DFT-r2SCAN predicts that Ba$_2$TiZrO$_6$ in P4/mmm (-2% uniaxial strain parallel to [100]) has a unit-cell parameter c of 4.145 Å, a mass density of 6.205 g/cm³, a mean nearest-neighbour (NN) spacing of 2.169 Å, a shortest bond length from Ti to its first coordination sphere of 1.962 Å, a distance from titanium to the furthest atom in its first coordination sphere of 2.072 Å and a mean transverse normal strain of 0.498 %.
Measurements on MoIr (Pmma) find a volume of 14.64 Å³/atom (diffraction). PET-OMAD-S (machine-learned potential) gives MoIr in R$\bar{3}$m an average volume per atom of 14.6 Å³/atom.
HSE06@PBE gives BaSrZr$_2$O$_6$ in P4/mmm a calculated minimum direct band gap of 5.436 eV.
DFT-PBE predicts that a 2D sheet of GeBiInTe$_4$ (biaxial in-plane strain ε = -0.5%) has a mean nearest-neighbour (NN) spacing of 2.990 Å, a vertical distance between the top and bottom atoms of 10.80 Å, a shortest bond length from Ge to its first coordination sphere of 3.004 Å and a distance from germanium to the furthest atom in its first coordination sphere of 3.005 Å.
In the lab, MgCrO4 (phase not stated) shows a formation enthalpy of -321.1 kcal/mol (298 K). RPBE predicts that MgCrO$_4$ in I4$_1$/amd has an E$_{form}$ of -2.00 eV per atom.
Experimentally, BaZrO3 (Pm-3m) has a volume of 14.73 Å³/atom (diffraction). CHGNet 0.3.0 (machine-learned potential) gives BaZrO$_3$ in I4/m an average volume per atom of 18.1 Å³/atom.
PBE+U gives Na$_2$Ni$_2$Ge$_2$O$_7$ in Ama2 an average volume per atom of 13.7 Å³/atom.
r2SCAN+D3(BJ)-ATM predicts that B$_6$N$_5$P in Cm has a reciprocal of the direction-averaged inverse hole effective mass of 0.325 m₀.
WC gives Fe$_2$Pt in R32 a DOS within ~0.2 eV of E$_F$ of 1.057 states/eV per atom, a spin polarization near the Fermi level of -51.49 % and a maximum local spin moment of 2.736 μ_B.
As measured, HfO2 (phase not stated) has a density of 10.108 g/cm³ (X-ray diffraction). DFT-PBEsol gives HfO2 in Pca21 a unit-cell edge length a of 5.228 Å, a lattice constant b of 5.017 Å, a unit-cell parameter c of 5.041 Å, a mass density of 10.57 g/cm³, a mean nearest-neighbour (NN) spacing of 2.059 Å and a shortest bond length from O to its first coordination sphere of 2.030 Å.
GFN1-xTB (tight binding) predicts that In$_4$PAs$_3$ in R3m ((0001) in-plane biaxial strain of +1.5%) has an average volume per atom of 28.1 Å³/atom.
Experiment gives SnSe (Cmcm) a formation enthalpy of -94.5 kJ/mol (β, 298 K). r2SCAN+rVV10 gives β-SnSe in Cmcm an E$_{form}$ of -0.47 eV per atom.